{"compound": "KB3S5", "space_group": "#1", "method": "BLYP+D3(BJ)", "remark": "doubtful: it includes the strain energy of another functional's geometry", "ΔE_f [eV/atom]": -0.92}
{"compound": "Ni4IrPdGe2", "space_group": "#115", "method": "mBEEF", "density of electronic states g(E) within roughly 0.2 eV on either side of the Fermi level [states/eV per atom]": 0.979}
{"compound": "MoCu8", "space_group": "I4/mmm", "method": "PBEsol", "remark": "doubtful: the cells may differ in a second way, such as a distortion that only some of them made, so their differences needn't come from the stated change", "ΔE_f [eV/atom]": 0.16}
{"compound": "YTaO4", "space_group": "#115", "system": "at p = 2.5 GPa", "method": "SevenNet-0 (machine-learned potential)", "remark": "without LO-TO splitting", "highest Γ-point phonon frequency [cm⁻¹]": 685, "experimental value": "YTaO4 (C2/c) at ambient pressure: highest zone-centre phonon = 825 cm⁻¹ (powder, Raman at room temperature)"}
{"compound": "NiCo2Ge2", "space_group": "#51", "method": "PBEsol", "unit-cell parameter a [Å]": 4.907, "unit cell dimension b [Å]": 3.767, "c lattice constant [Å]": 6.568, "density [g/cm3]": 8.803, "mean NN distance [Å]": 2.359}
{"compound": "TiNbCo4Ag2", "space_group": "#115", "method": "PBEsol", "ΔE_f [eV/atom]": 0.06}
{"compound": "SrMg2Zn6", "space_group": "#71", "method": "PBEsol", "atomic volume [A^3/atom]": 19.8}
{"compound": "Rh2SiAs", "space_group": "#26", "method": "HSE06", "density of electronic states g(E) within roughly 0.2 eV on either side of the Fermi level [states/eV per atom]": 0.117}